Simulation summary

According to HSEsol, RbAuCl<sub>3</sub> [#139] has a volume per atom of 28.9 Å3/atom. At the DFT (r2SCAN) level, BaBiSnF<sub>7</sub> [#14] shows a volumetric mass density of 5.96 g/cm3, an E<sub>hull</sub> (compound itself excluded from the hull) of 5 meV/atom and an E<sub>coh</sub> of 4.42 eV/atom. At the DFT (PBEsol) level, NiPd<sub>2</sub> [#71] shows a site magnetic moment (max.) of 0.89 μ_B, a saturation magnetization of 0.43 T, an abs((N_↑ − N_↓)/(N_↑ + N_↓)) at E<sub>F</sub> of 81 % and an energy advantage of parallel spin alignment over the best alternative arrangement of 36 meV per magnetic atom. According to r2SCAN+rVV10, Pr2Cd3Sb4 [C2/c] (remark: 4f moments left out) has a total magnetic moment per atom of 0.00 μB/atom. At the DFT (r2SCAN) level, Mo<sub>2</sub>Mn<sub>4</sub>Zn<sub>3</sub>Al<sub>2</sub>B<sub>2</sub> [#65] shows a volumetric mass density of 6.74 g/cm3, an E<sub>hull</sub> (compound itself excluded from the hull) of 54 meV/atom, an E<sub>coh</sub> of 3.97 eV/atom and a N(E<sub>F</sub>) of 0.38 per eV per atom. According to r2SCAN+U, ZnSnMo<sub>2</sub>O<sub>6</sub> [#146] has a volumetric mass density of 6.59 g/cm3 and an E<sub>hull</sub> (compound itself excluded from the hull) of 67 meV/atom. According to DFT (r2SCAN), Ba3Al2N4 [Pnma] has a volumetric mass density of 5.45 g/cm3 and an E<sub>coh</sub> of 4.72 eV/atom. In experiments on Ba3Al2N4 (orthorhombic, Pnna), the density is 5.457 g/cm³ (single crystal, calculated from lattice parameters). At the DFT (r2SCAN) level, RuRe<sub>2</sub>O<sub>6</sub> (103) [#136] shows a surface energy per unit area of 1.32 J/m2. According to DFT (r2SCAN), lithium metaborate (LiBO<sub>2</sub>) [#122] has a shear modulus of elasticity of 121 GPa and a Young's modulus E of 294 GPa. At the DFT (r2SCAN) level, Ni<sub>2</sub>Pd<sub>5</sub>Sb (001) [#139] shows a surface energy per unit area of 1.21 J/m2. According to DFT (r2SCAN), FeAlO<sub>3</sub> [#161] has a volume per atom of 9.2 Å3/atom. In the lab, FeAlO3 (Pna21) shows a volume of 9.85 Å³/atom (298 K, diffraction). At the r2SCAN+DMFT at 600 K with a fixed double counting level, HfFe [#221] (double counting: fixed, bands: r2scan, kelvin: 600) shows a magnetic-ion character at the poorer band edge in DMFT, set to 0 if gapless or if a wide band determines the gap of 0.00 %. According to r2SCAN+rVV10, Cr<sub>2</sub>SnSe<sub>5</sub> [#36] has a total magnetic moment per atom of 0.00 μB/atom. According to DFT (r2SCAN), K3DyF6 [P-31m] has a shear modulus of elasticity of 7 GPa and a Young's modulus E of 19 GPa. At the HSEsol level, RbPt<sub>2</sub>S<sub>3</sub> [#164] shows a volume per atom of 24.0 Å3/atom. At the DFT (r2SCAN) level, BaAs<sub>2</sub>O<sub>6</sub> [#146] shows a volume per atom of 13.4 Å3/atom. According to DFT (r2SCAN), KBaNb2O6 [Fm-3m, no. 225] has a bulk modulus of 191 GPa. According to hybrid DFT (HSE06), NiMnAl2O6 [R3] has a computed energy band gap of 2.96 eV. At the r2SCAN+rVV10 level, Ga<sub>4</sub>Bi<sub>3</sub>As [#215] shows a volume per atom of 29.1 Å3/atom. At the r2SCAN+rVV10 level, CsCeCdSe<sub>3</sub> [#63] shows a volume per atom of 32.9 Å3/atom. When it is measured, the volume is 32.91 Å³/atom (153 K, diffraction). At the r2SCAN+D4 level, GaSbPo<sub>2</sub> (02-21) [#166] shows a work function Φ of 4.22 eV. According to DFT (r2SCAN), MgBe<sub>10</sub>C<sub>4</sub>N<sub>2</sub> [#166] has a formation energy of -0.55 eV/atom. According to SCAN, La<sub>3</sub>AlO [#221] has a total magnetic moment per atom of 0.00 μB/atom. At the DFT (LDA) level, SrCaTiO<sub>4</sub> [#129] (compare: mixture) shows a LDA equilibrium volume of 12.40 Å3/atom and a LDA formation energy of -3.436 eV/atom. According to r2SCAN+rVV10, Mg<sub>2</sub>SnPBr<sub>3</sub> [#164] has a volumetric mass density of 3.84 g/cm3, an E<sub>hull</sub> (compound itself excluded from the hull) of 117 meV/atom, an E<sub>coh</sub> of 3.25 eV/atom and a N(E<sub>F</sub>) of 0.12 per eV per atom. At the r2SCAN+rVV10 level, arsenic selenide (As<sub>2</sub>Se<sub>3</sub>) [#12] shows a computed energy band gap of 0.77 eV. In experiments on As2Se3 (amorphous), the optical gap is 1.8 eV (approximate). At the DFT (r2SCAN) level, Y<sub>2</sub>Mg<sub>2</sub>O<sub>5</sub> [#164] shows a formation energy of -3.38 eV/atom. At the DFT (r2SCAN) level, MnCo<sub>2</sub>B<sub>2</sub> [#65] shows a volume per atom of 9.2 Å3/atom. At the r2SCAN+rVV10 level, BiCu<sub>4</sub>O<sub>4</sub> [#1] shows a site magnetic moment (max.) of 0.60 μ_B, a saturation magnetization of 0.00 T and an energy advantage of parallel spin alignment over the best alternative arrangement of -51 meV per magnetic atom. According to DFT (r2SCAN), MgAu [#62] has a shear modulus of elasticity of 20 GPa and a Young's modulus E of 55.8 GPa. At the DFT (r2SCAN) level, CsInO<sub>2</sub> [#122] shows a volumetric mass density of 5.52 g/cm3 and an E<sub>hull</sub> (compound itself excluded from the hull) of 2 meV/atom. According to r2SCAN+rVV10, barium telluride (BaTe) [#71] has a formation energy of -1.98 eV/atom. When BaTe (Fm-3m) is measured, the formation enthalpy is -269.6 kJ/mol.